Computed values

| Crystal | Symmetry | Functional | Volume [Å³ per atom] | measured |
|---|---|---|---|---|
| Sr2Ta2O7 | Cmc21 | r2SCAN+rVV10 | 13.8 | volume 13.84 Å³/atom (diffraction) |
| Rb2NaBiF6 | P2_1/c | r2SCAN | 18.1 | Rb2NaBiF6 (Fm-3m): volume 18.24 Å³/atom (diffraction) |
| scandium carbodiimide | C2/m | r2SCAN+rVV10 | 12.2 | - |
| InGa2Se3 | C2/m | rev-vdW-DF2 | 26.8 | - |
| KNa(N3)2 | P4/mcc | r2SCAN | 14.3 | - |
| AcBiTe | P21/m | r2SCAN+rVV10 | 35.3 | - |
| RbNaMg2F6 | Pmm2 | r2SCAN | 12.6 | - |
| LiPtGa2 | Fm-3m | r2SCAN | 14.2 | volume 13.87 Å³/atom (diffraction) |
| CaYRu4Si4 | P4/mmm | r2SCAN | 16.7 | - |
| TlScO2 | R-3m | r2SCAN | 14.6 | - |
| ScCuGe | P4/nmm | r2SCAN | 16.5 | - |
| La6InGa | Pm | r2SCAN+rVV10 | 32.1 | - |
| 2H-molybdenum sulfide selenide | - | r2SCAN | 20.2 | - |
| ScHfTi2N4 | P4/mmm | r2SCAN | 10.5 | - |
| LiLuMgN2 | P3m1 | r2SCAN | 11.4 | - |
| BaMg2Cu2 | I4/mmm | r2SCAN | 23.6 | - |